DFT results

r2SCAN+rVV10 run on MgHg2CdTe4 (space group I-42m) finished: volume per atom = 34.3 Å^3/atom
r2SCAN+rVV10 run on Tl2Sn2S5 (space group C2/c) finished: volume per atom = 26.0 Å^3/atom [experiment: volume = 25.97 Å³/atom (diffraction)]
DFT-r2SCAN run on Th2CN (space group R-3m) finished: volume per atom = 18.4 Å^3/atom
r2SCAN+rVV10 run on (HI)(I2) (space group P-1) finished: volume per atom = 34.7 Å^3/atom
DFT-r2SCAN run on pyrochlore Y2Ti2O7 finished: volume per atom = 11.7 Å^3/atom [experiment: volume = 11.70 Å³/atom (293 K, diffraction)]
r2SCANh run on Ba2AgO3 (space group Immm) finished: volume per atom = 18.1 Å^3/atom
DFT-r2SCAN run on V3C2 (space group Immm) finished: volume per atom = 10.4 Å^3/atom
DFT-r2SCAN run on Re2C (space group P6_3/mmc) finished: volume per atom = 11.5 Å^3/atom
optB86b-vdW run on Bi2Sb2S3 (space group R-3m) finished: volume per atom = 27.4 Å^3/atom
DFT-r2SCAN run on CrTe5 (space group P2/m) finished: volume per atom = 30.1 Å^3/atom
r2SCAN+rVV10 run on YAlSe3 (space group Pm) finished: volume per atom = 27.7 Å^3/atom
r2SCAN+U+rVV10 run on PtVO4 (space group I4_1md) finished: volume per atom = 10.3 Å^3/atom